DFT results

Crystal & Space group & Case & Functional & Calculated direct band gap [eV] & experimental value \\
\hline
orthorhombic SiTe & Cmc2$_{1}$ & sheet, 2-layer slab & HISS+SOC & 1.377 & - \\
tetragonal CdS(001) surface & P4$_{2}$/mnm & film thickness 10.4 Å & HISS & 2.954 & bulk CdS (P63mc): band gap 2.5 eV \\
hexagonal LuKO$_{2}$(11-20) surface & P6$_{3}$/mmc & film thickness 5.0 Å & r2SCAN meta-GGA & 1.895 & - \\
Ga2Al3P3Sb2 & Imm2 & - & HSEsol & 1.474 & - \\